Relaxed structures from a DFT study of interstitial Ni in Al2O3 (R-3c); neutral

They can include metastable forms, forms that only their symmetry keeps from distorting, and reference structures, such as a clean host or a free molecule. Many lattices were held, and may come from another functional.

A supercell with the defect (32 Al, 1 Ni and 48 O atoms), relaxed in r2SCAN:
81
Lattice="-4.7539 -8.2341 0 -9.5079 0 0 -4.7539 -2.7447 -8.6536" pbc="T T T"
Ni -15.974 -6.462 -8.597
Al -14.234 -8.232 -8.407
Al -9.509 -8.233 -8.41
Al -11.86 -4.1 -8.411
Al -7.136 -4.069 -8.383
O -13.335 -9.604 -7.568
O -8.593 -9.61 -7.576
O -11.156 -8.335 -7.571
O -13.507 -6.736 -7.578
O -10.97 -5.483 -7.574
O -13.545 -4.228 -7.6
O -8.805 -4.221 -7.578
O -11.158 -2.649 -7.563
O -6.395 -2.595 -7.574
O -15.908 -8.421 -7.53
O -8.811 -6.758 -7.535
O -6.401 -5.271 -7.201
Al -11.882 -6.858 -6.733
Al -9.506 -2.74 -6.732
Al -4.758 -2.742 -6.73
Al -7.201 -6.882 -6.551
Al -11.883 -9.6 -6.252
Al -14.292 -5.487 -6.255
Al -16.638 -9.628 -6.247
Al -9.526 -5.486 -6.243
O -14.986 -9.731 -5.4
O -10.238 -9.711 -5.409
O -7.869 -8.157 -5.372
O -12.623 -8.129 -5.408
O -15.195 -6.875 -5.375
O -10.442 -6.869 -5.408
O -12.629 -5.606 -5.429
O -10.24 -4.005 -5.416
O -5.455 -3.981 -5.368
O -8.046 -2.752 -5.421
O -12.807 -2.75 -5.424
O -7.937 -5.64 -5.297
Al -14.267 -8.248 -4.564
Al -9.524 -8.242 -4.554
Al -11.892 -4.127 -4.623
Al -7.127 -4.12 -4.577
Al -11.898 -6.873 -4.105
Al -9.504 -2.752 -4.091
Al -4.755 -2.741 -4.089
Al -7.132 -6.866 -4.016
O -11.161 -5.392 -3.298
O -8.56 -4.118 -3.268
O -3.839 -4.135 -3.274
O -11.172 -2.849 -3.274
O -10.968 -8.228 -3.247
O -6.209 -8.238 -3.235
O -13.535 -6.977 -3.248
O -8.781 -6.999 -3.22
O -6.39 -5.379 -3.235
O -6.391 -2.852 -3.246
O -8.775 -1.267 -3.245
O -4.032 -1.257 -3.249
Al -9.494 -5.512 -2.45
Al -4.752 -5.496 -2.399
Al -7.114 -1.367 -2.417
Al -2.381 -1.369 -2.399
Al -11.916 -4.134 -2.059
Al -14.25 -8.213 -1.931
Al -9.504 -8.233 -1.905
Al -7.109 -4.13 -1.941
O -10.112 -4.251 -1.295
O -3.185 -2.596 -1.155
O -12.608 -8.348 -1.083
O -7.853 -8.333 -1.07
O -10.235 -6.748 -1.075
O -5.476 -6.743 -1.085
O -12.805 -5.507 -1.106
O -8.022 -5.498 -1.088
O -5.471 -4.228 -1.08
O -7.791 -2.625 -1.112
O -5.674 -1.355 -1.078
O -10.417 -1.328 -1.095
Al -9.382 -2.674 -0.343
Al -11.881 -6.866 -0.236
Al -7.117 -6.849 -0.238
Al -4.768 -2.734 -0.239

A supercell with the defect (64 Al, 1 Ni and 96 O atoms), relaxed in r2SCAN:
161
Lattice="9.5079 -5.4894 -4.3268 0 10.9788 -4.3268 9.5079 5.4894 4.3268" pbc="T T T"
O 7.869 5.636 -7.571
Al 9.512 5.494 -6.721
Al 9.483 2.749 -6.244
Al 7.135 6.86 -6.249
Al 11.886 6.868 -6.248
O 8.778 -1.487 -5.398
O 11.152 0.114 -5.404
O 8.57 1.364 -5.368
O 11.146 2.639 -5.407
O 13.526 4.226 -5.41
O 8.808 4.254 -5.355
O 6.216 5.479 -5.411
O 10.971 5.494 -5.414
O 4.035 6.749 -5.412
O 13.533 6.749 -5.403
O 8.781 6.758 -5.407
O 6.403 8.339 -5.408
O 11.156 8.345 -5.411
O 8.588 9.599 -5.411
O 6.318 2.601 -5.288
Al 9.505 -0.003 -4.559
Al 7.131 4.112 -4.559
Al 11.877 4.118 -4.567
Al 4.756 8.23 -4.567
Al 9.509 8.23 -4.569
Al 14.243 8.243 -4.562
Al 9.507 -2.743 -4.085
Al 11.877 1.375 -4.086
Al 4.755 5.489 -4.082
Al 9.504 5.49 -4.077
Al 14.255 5.485 -4.082
Al 2.411 9.628 -4.083
Al 7.126 9.594 -4.098
Al 11.887 9.607 -4.096
Al 16.633 9.651 -4.058
Al 7.118 1.371 -4.002
O 0.723 9.497 -3.27
O 10.241 9.483 -3.257
O 14.961 9.499 -3.251
O 7.853 11.078 -3.295
O 12.622 11.086 -3.252
O 10.431 -4.114 -3.246
O 12.613 -2.852 -3.243
O 7.857 -2.846 -3.247
O 10.235 -1.261 -3.244
O 8.049 -0.006 -3.224
O 12.801 0.004 -3.248
O 5.467 1.247 -3.209
O 10.233 1.26 -3.243
O 14.986 1.263 -3.246
O 3.104 2.857 -3.245
O 7.859 2.861 -3.223
O 12.608 2.855 -3.248
O 5.671 4.129 -3.228
O 10.432 4.122 -3.237
O 15.172 4.109 -3.245
O 17.367 5.298 -3.205
O 3.11 5.381 -3.237
O 7.854 5.383 -3.234
O 12.606 5.377 -3.245
O 0.763 6.989 -3.243
O 5.483 6.974 -3.246
O 10.233 6.971 -3.243
O 14.955 6.961 -3.204
O 3.304 8.242 -3.246
O 8.051 8.235 -3.243
O 12.791 8.235 -3.242
O 5.481 9.493 -3.249
O 3.107 11.099 -3.241
O 15.185 12.35 -3.243
O 17.369 8.451 -2.871
Al 9.523 10.952 -2.454
Al 7.123 -1.38 -2.403
Al 11.884 -1.368 -2.406
Al 9.515 2.749 -2.403
Al 14.252 2.742 -2.408
Al 4.745 2.753 -2.4
Al 2.387 6.871 -2.395
Al 7.13 6.864 -2.402
Al 11.878 6.858 -2.402
Al 4.744 10.968 -2.399
Al 14.266 10.978 -2.402
Al 16.564 6.846 -2.216
Al 7.094 12.336 -2.056
Al 4.749 0.005 -1.916
Al 9.509 -0.007 -1.923
Al 14.262 0 -1.925
Al 2.375 4.125 -1.921
Al 7.129 4.128 -1.918
Al 11.883 4.12 -1.926
Al 16.635 4.092 -1.917
Al 4.757 8.236 -1.923
Al 9.505 8.23 -1.918
Al 14.235 8.239 -1.908
Al 11.906 12.328 -1.948
O 8.905 12.222 -1.302
O 6.321 13.874 -1.155
O 3.847 -1.363 -1.077
O 13.327 -1.366 -1.085
O 1.657 -0.11 -1.084
O 6.399 -0.119 -1.096
O 11.155 -0.113 -1.087
O 15.912 -0.095 -1.077
O 4.016 1.489 -1.079
O 8.783 1.483 -1.093
O 13.533 1.482 -1.088
O 6.203 2.747 -1.089
O 10.965 2.748 -1.089
O 15.712 2.74 -1.079
O 1.457 2.75 -1.081
O 4.02 4.01 -1.079
O 8.78 4.006 -1.081
O 13.528 4.004 -1.083
O 6.398 5.605 -1.078
O 11.151 5.599 -1.08
O 3.831 6.868 -1.082
O 8.586 6.86 -1.083
O 13.326 6.855 -1.071
O 6.403 8.121 -1.082
O 11.153 8.122 -1.079
O 8.784 9.719 -1.081
O 13.531 9.722 -1.075
O 6.203 10.961 -1.104
O 10.993 10.965 -1.088
O 11.229 13.841 -1.117
O 15.898 5.568 -1.038
Al 7.13 1.367 -0.294
Al 11.887 1.374 -0.255
Al 9.637 13.802 -0.345
Al 2.373 1.382 -0.24
Al 16.645 1.384 -0.239
Al 4.749 5.495 -0.239
Al 9.504 5.487 -0.244
Al 14.242 5.479 -0.225
Al 7.136 9.596 -0.235
Al 11.891 9.604 -0.237
Ni 7.81 12.745 0.064
Al 9.51 2.742 0.233
Al 14.265 2.738 0.237
Al 4.748 2.752 0.236
Al 7.126 6.856 0.238
Al 11.88 6.865 0.238
Al 9.539 10.983 0.248
O 5.658 1.355 1.049
O 10.454 1.361 1.042
O 7.842 2.641 1.05
O 12.625 2.631 1.07
O 5.478 4.24 1.07
O 10.24 4.224 1.081
O 14.98 4.22 1.086
O 8.053 5.492 1.072
O 12.8 5.49 1.081
O 10.237 6.755 1.083
O 7.856 8.318 1.087
O 10.436 9.606 1.086
Al 7.129 4.131 1.92
Al 11.9 4.116 1.908
Al 9.505 8.241 1.925
Al 9.517 5.518 2.389
O 8.598 4.167 3.227
O 8.784 6.985 3.245

A supercell with the defect (32 Al, 1 Ni and 48 O atoms), relaxed in HSE06:
81
Lattice="-4.7509 -8.2288 0 -9.5018 0 0 -4.7509 -2.7429 -8.6486" pbc="T T T"
Ni -15.978 -6.451 -8.594
Al -14.229 -8.228 -8.405
Al -9.505 -8.225 -8.401
Al -11.856 -4.096 -8.404
Al -7.133 -4.065 -8.372
O -13.329 -9.597 -7.563
O -8.589 -9.601 -7.569
O -11.152 -8.328 -7.565
O -13.508 -6.731 -7.575
O -10.967 -5.479 -7.568
O -13.538 -4.224 -7.593
O -8.802 -4.217 -7.572
O -11.153 -2.643 -7.558
O -6.393 -2.59 -7.566
O -15.898 -8.408 -7.525
O -8.807 -6.752 -7.529
O -6.392 -5.265 -7.194
Al -11.881 -6.852 -6.731
Al -9.502 -2.737 -6.728
Al -4.756 -2.738 -6.725
Al -7.197 -6.872 -6.546
Al -16.628 -9.617 -6.241
Al -11.878 -9.592 -6.245
Al -14.287 -5.48 -6.246
Al -9.524 -5.482 -6.237
O -14.979 -9.723 -5.395
O -10.234 -9.703 -5.404
O -12.618 -8.122 -5.404
O -7.865 -8.148 -5.367
O -15.188 -6.868 -5.368
O -10.439 -6.864 -5.403
O -12.625 -5.602 -5.426
O -10.236 -4.001 -5.413
O -5.453 -3.975 -5.36
O -12.801 -2.745 -5.419
O -8.043 -2.749 -5.417
O -7.935 -5.635 -5.292
Al -14.26 -8.241 -4.56
Al -9.52 -8.235 -4.55
Al -11.887 -4.123 -4.622
Al -7.125 -4.116 -4.573
Al -11.893 -6.868 -4.1
Al -9.5 -2.75 -4.086
Al -4.755 -2.738 -4.082
Al -7.13 -6.861 -4.009
O -11.156 -5.388 -3.296
O -8.557 -4.114 -3.265
O -3.837 -4.132 -3.271
O -11.166 -2.848 -3.269
O -10.964 -8.222 -3.243
O -6.208 -8.233 -3.229
O -13.529 -6.973 -3.244
O -8.778 -6.994 -3.216
O -6.389 -5.374 -3.23
O -6.39 -2.849 -3.241
O -8.773 -1.265 -3.241
O -4.032 -1.255 -3.245
Al -9.49 -5.507 -2.449
Al -4.751 -5.492 -2.396
Al -7.113 -1.366 -2.414
Al -2.383 -1.369 -2.394
Al -11.908 -4.132 -2.059
Al -14.245 -8.209 -1.925
Al -9.5 -8.228 -1.901
Al -7.108 -4.126 -1.936
O -10.108 -4.254 -1.287
O -3.185 -2.597 -1.154
O -12.602 -8.342 -1.08
O -7.85 -8.329 -1.066
O -10.231 -6.744 -1.073
O -5.474 -6.738 -1.082
O -12.798 -5.501 -1.105
O -8.019 -5.495 -1.086
O -5.47 -4.225 -1.077
O -7.792 -2.623 -1.108
O -5.674 -1.354 -1.076
O -10.414 -1.33 -1.088
Al -9.382 -2.676 -0.336
Al -11.876 -6.859 -0.235
Al -7.114 -6.843 -0.237
Al -4.766 -2.732 -0.239

A supercell with the defect (32 Al, 1 Ni and 48 O atoms), relaxed in PBEsol:
81
Lattice="-4.7727 -8.2666 0 -9.5455 0 0 -4.7727 -2.7555 -8.6721" pbc="T T T"
Ni -16.036 -6.492 -8.617
Al -14.295 -8.259 -8.418
Al -9.55 -8.266 -8.424
Al -11.907 -4.114 -8.424
Al -7.167 -4.088 -8.402
O -13.389 -9.64 -7.583
O -8.628 -9.647 -7.589
O -11.204 -8.369 -7.585
O -13.561 -6.756 -7.593
O -11.013 -5.503 -7.587
O -13.599 -4.243 -7.613
O -8.841 -4.239 -7.591
O -11.205 -2.654 -7.577
O -6.426 -2.604 -7.589
O -15.975 -8.454 -7.541
O -8.852 -6.784 -7.549
O -6.421 -5.296 -7.222
Al -11.929 -6.885 -6.748
Al -4.781 -2.753 -6.747
Al -9.545 -2.749 -6.748
Al -7.233 -6.912 -6.566
Al -16.707 -9.666 -6.253
Al -11.933 -9.638 -6.26
Al -14.349 -5.511 -6.264
Al -9.566 -5.506 -6.252
O -15.047 -9.77 -5.409
O -10.281 -9.751 -5.418
O -12.674 -8.159 -5.417
O -7.901 -8.189 -5.378
O -15.259 -6.901 -5.384
O -10.487 -6.895 -5.416
O -12.68 -5.63 -5.438
O -10.281 -4.018 -5.426
O -5.48 -3.997 -5.381
O -12.865 -2.76 -5.433
O -8.083 -2.762 -5.431
O -7.97 -5.664 -5.307
Al -14.326 -8.28 -4.575
Al -9.565 -8.274 -4.563
Al -11.941 -4.142 -4.634
Al -7.158 -4.136 -4.589
Al -11.948 -6.898 -4.108
Al -9.544 -2.762 -4.094
Al -4.777 -2.75 -4.093
Al -7.163 -6.893 -4.018
O -11.012 -8.258 -3.251
O -13.593 -7.005 -3.254
O -11.208 -5.409 -3.301
O -3.857 -4.152 -3.281
O -8.595 -4.133 -3.273
O -11.222 -2.859 -3.282
O -6.42 -2.864 -3.252
O -4.053 -1.259 -3.253
O -6.234 -8.27 -3.24
O -8.82 -7.027 -3.224
O -6.42 -5.396 -3.241
O -8.814 -1.269 -3.249
Al -9.534 -5.532 -2.455
Al -4.775 -5.517 -2.405
Al -7.144 -1.371 -2.423
Al -2.394 -1.373 -2.406
Al -11.969 -4.148 -2.06
Al -9.545 -8.263 -1.903
Al -14.309 -8.244 -1.929
Al -7.141 -4.145 -1.94
O -10.148 -4.254 -1.296
O -3.201 -2.604 -1.157
O -12.659 -8.381 -1.083
O -7.886 -8.367 -1.071
O -10.278 -6.766 -1.076
O -5.502 -6.767 -1.086
O -12.864 -5.529 -1.107
O -8.061 -5.518 -1.089
O -5.495 -4.246 -1.081
O -7.82 -2.631 -1.111
O -5.7 -1.359 -1.078
O -10.464 -1.332 -1.093
Al -9.419 -2.679 -0.341
Al -11.931 -6.89 -0.237
Al -7.15 -6.875 -0.24
Al -4.789 -2.746 -0.239
